First-principles data

We ran DFT-PBEsol on chrome carbide [P4/mbm, No. 127] and found that its volume per atom is 8 Å³ per atom. Experimentally, Cr3C2 (Pnma) has a volume of 8.98 Å³/atom (diffraction).
We ran SevenNet-0 (machine-learned potential) on Ni₄PdMn₃ [I4/mmm, No. 139] (remark: doubtful: it relaxed to a cell whose proportions differ from the given one's by over 8%) and found that its volume per atom is 13 Å³ per atom.
When Sr₂TeSe₂ [I4/mmm, No. 139] is calculated with rMS-RPBEl, the volume per atom is 32 Å³ per atom.
When WMoZrO₈ [Cm, No. 8] (P = 3 GPa) is calculated with revTPSS, the volume per atom is 14 Å³ per atom.
We ran vdW-DF-cx on Sc5In2N7 [C2/m] (C2/m order with 33% unlike pairs) and found that its volume per atom is 12 Å³ per atom.
We ran rev-vdW-DF2 on ordered Sn₁.₅Ge₃.₅Pb [Cm, No. 8] and found that its volume per atom is 30 Å³ per atom.
When Ag₂Ca [Imma, No. 74] (+2% (001) biaxial strain) is calculated with DFT-r2SCAN, the volume per atom is 24 Å³ per atom. In the lab, unstrained Ag2Ca (Imma) shows a volume of 23.05 Å³/atom (diffraction).
We ran PET-MAD-S 1.6 (machine-learned potential) on Y6Bi5S [C2/m] and found that its volume per atom is 30 Å³ per atom.
When Pb₂CSn [Ama2, No. 40] (+1.5% (001) biaxial strain) is calculated with PET-OMAD-S (machine-learned potential), the volume per atom is 26 Å³ per atom.
When ZnAuHf₄C₂ [P-6m2, No. 187] is calculated with DFT-PBEsol, the volume per atom is 16 Å³ per atom.
When Bi₂NiSc [P4/nmm, No. 129] (P = 2 GPa) is calculated with DFT-r2SCAN, the volume per atom is 22 Å³ per atom.
We ran HSE12s on SrScS2 [R-3m] and found that its volume per atom is 21 Å³ per atom.
When ordered Al₄.₅Ga₁.₅N [P-3m1, No. 164] is calculated with DFT-HSE06, the volume per atom is 16 Å³ per atom.
We ran EAM (force field) on PtCo₂Mo [I4/mmm, No. 139] (P = 7.5 GPa) (remark: doubtful) and found that its volume per atom is 13 Å³ per atom.
We ran DFT-r2SCAN on Ni₅ZrSc₄ [P4/mmm, No. 123] and found that its volume per atom is 16 Å³ per atom.
When beta-MnNi is calculated with DFT-PBEsol, the volume per atom is 12 Å³ per atom. As measured, it has a volume of 13.23 Å³/atom (diffraction).
We ran DFT-r2SCAN on PbFe₇ [I4/mmm, No. 139] and found that its volume per atom is 13 Å³ per atom.
When ordered Ge₀.₉Si₀.₁ [I-4, No. 82] is calculated with GFN1-xTB (tight binding), the volume per atom is 24 Å³ per atom.
We ran HSE12 on rock-salt aluminum nitride and found that its volume per atom is 8 Å³ per atom. Measurements on AlN (P63mc) find a volume of 10.43 Å³/atom (diffraction).
When Sn₄AlLi₃La₂ [P-4m2, No. 115] is calculated with DFT-PBEsol, the volume per atom is 23 Å³ per atom.
When FeCo₂Si [P4/mmm, No. 123] is calculated with DFT-PBEsol, the volume per atom is 11 Å³ per atom.
When C5H3I2N [Fmm2] (+1.5% uniaxial strain along [100]) is calculated with PET-OMat-S+D3(BJ) (machine-learned potential), the volume per atom is 16 Å³ per atom. Measurements on unstrained C5H3I2N (Fmm2) find a volume of 16.30 Å³/atom (148 K, diffraction).
When Al₃Sc₂P₃S₃ [Pmm2, No. 25] is calculated with DFT-PBEsol, the volume per atom is 23 Å³ per atom.
When Zn₄MgSe₂Te₃ [R3m, No. 160] (uniaxial strain ε = +2% along [11-20]) is calculated with DFT-PBEsol, the volume per atom is 27 Å³ per atom.